Co2O3 (Cmcm) by r2SCAN (remark: not the ground state) → magnetic moment per atom 0.71 μB per atom
CdMnS2 (Cm, No. 8) by r2SCAN → density ρ 4.088 g/cm3, average nearest-neighbor distance 2.444 angstrom, lattice parameter a 6.980 angstrom, unit cell dimension b 4.067 angstrom, lattice constant c 7.016 angstrom, β (conventional cell) 109.3 deg
In4Pd6SnPb (C2/m), +1% biaxial strain in the (100) plane by PET-OMat-S (machine-learned potential) → atomic volume 19.0 Å³ per atom
Mg2BeHg9S6Te6 (Cm) by PBEsol → ΔH_f -0.30 eV atom⁻¹
C4H5BrN2O (P-1, No. 2), at a pressure of 1 GPa by r²SCAN+D3(BJ) (remark: without LO-TO splitting) → maximum zone-center phonon frequency (no LO-TO splitting) 3626 cm-1
Pt3Ti5 (P-4m2, No. 115) by RPA@r²SCAN → ΔH_f -0.79 eV atom⁻¹
B2O7Pb2Si (P-42_1m, No. 113), fixed Ca2B2SiO7 cell by SCAN → calculated minimum vertical band gap 3.830 eV
GaNi5Se2 (I4/mmm, No. 139), (001) biaxial strain, ε_∥ = -3%, ε_⊥ = 0 by LDA → density of states within about 0.2 eV of the Fermi energy 0.501 states/eV per atom
CdZnSSe (P63mc) by vdW-DF-C09 → ΔH_f -0.67 eV atom⁻¹
AlIrZr (P-62m, No. 189) by PBEsol → bulk modulus 178 GPa
CoNbSi2Zr (I-4m2, No. 119) by PBEsol+DMFT → maximum PM-phase persistent d-shell moment 0.684 μB, largest instantaneous d-shell moment m_inst 1.737 μB, quasiparticle mass renormalization 1.593
AlGa2P3 (Cm, No. 8), Cm-ordered, unlike-pair fraction 50% by PBEsol → atomic volume 20.2 Å³ per atom
B2O6SrTl (R-3, No. 148) by MACE-MPA-0 (machine-learned potential) → shear modulus (VRH average) 24.77 GPa, modulus of elasticity (Hill average) 66.69 GPa, C11 128.9 GPa, C12 64.68 GPa, C13 51.42 GPa, C33 81.40 GPa
ordered Hf0.5Ti0.5Pd2 (Pmma, No. 51) by r2SCAN (remark: doubtful: it relaxed to a cell whose proportions differ from the given one's by over 8%) → ΔH_f -0.74 eV atom⁻¹
LiRhTlV (F-43m, No. 216) by r2SCAN → ΔH_f -0.09 eV atom⁻¹
CoIr3Mn4Rh4Si4 (P-43m, No. 215) by PBEsol+DMFT → maximum PM-phase persistent d-shell moment 3.722 μB, largest instantaneous d-shell moment m_inst 3.850 μB
AsI6Li2Tl (R-3, No. 148) by r2SCAN → θ_D from the mean sound velocity 124.4 K
SnPt2S2Se4 (P3m1), +1.5% uniaxial strain along [0001] by HSE06+D3(BJ) → density of states within about 0.2 eV of the Fermi energy 0.045 states/eV per atom, E_strain 0.406 meV per atom, uniaxial stress (tension positive) 0.464 GPa
Au7In2Pd2 (C2/m, No. 12) by r2SCAN → density of states within about 0.4 eV of the Fermi energy 0.366 states/eV per atom
C4H3BrN2 (P2_1/c, No. 14), at a pressure of 1 GPa by r²SCAN+D4 → m_e* 5.06 mₑ
SrCa3MgIn3 (R-3m), R-3m order with 50% unlike pairs by SevenNet-0 (machine-learned potential) → shear modulus (VRH average) 9.75 GPa, modulus of elasticity (Hill average) 26.44 GPa, max. Γ phonon freq. (computed cell) 151.9 cm-1, E_rel (reference: R3m ordering, 50% unlike pairs) 5.925 meV per atom, ν (Hill average) 0.356, longitudinal sound speed in the polycrystalline material 3.331 km/s
Cu5Ni2Ru (C2/m, No. 12) by AM05 (remark: doubtful: the smearing may have much effect on the result) → magnetic moment per atom 0.09 μB per atom
MgNb2O6 (P-31m, No. 162) by optB88-vdW+U → calculated minimum vertical band gap 3.405 eV [expt.: MgNb2O6 (Pbcn): optical gap 4.2 eV (single crystal, 15 K, optical absorption edge)]
N2TeU2 (P-3m1, No. 164) by AM05 → density of states within about 0.2 eV of the Fermi energy 1.923 states/eV per atom, spin polarization P close to the Fermi level 72.63 %, max. atomic spin moment m_s 1.780 μB
Ag5ClTe2 (C2/m, No. 12), fixed Ag5Se2Cl cell by r2SCAN → m_e* 0.19 mₑ
NbS2Se6W3 (P-6m2, No. 187) by HSE06+D3(BJ) → density of states within about 0.4 eV of the Fermi energy 0.148 states/eV per atom
ordered Mg0.75Hg0.25S (P-43m, No. 215) by SCAN → m_e* 0.23 mₑ
KScTe2 (R-3m, No. 166) by AM05 → orientationally averaged effective hole mass (harmonic average) 0.272 mₑ, shear modulus (VRH average) 18.73 GPa, modulus of elasticity (Hill average) 46.67 GPa, C11 58.87 GPa, C12 16.06 GPa
GdAg2In (Fm-3m), +2.25% shear strain between [110] and [001] by r2SCAN → magnetic moment per atom 1.80 μB per atom
F3Lu (Pm-3m, No. 221) by HSE06@PBE → calculated band gap 9.23 eV
TaIr3Ga2 (P4/mmm), at 5 GPa by HSE06 → bulk modulus 298 GPa
C22H18N4O6S2 (P21/c), +1.5% uniaxial strain along [100] by rVV10 (remark: doubtful) → m_e* 5.53 mₑ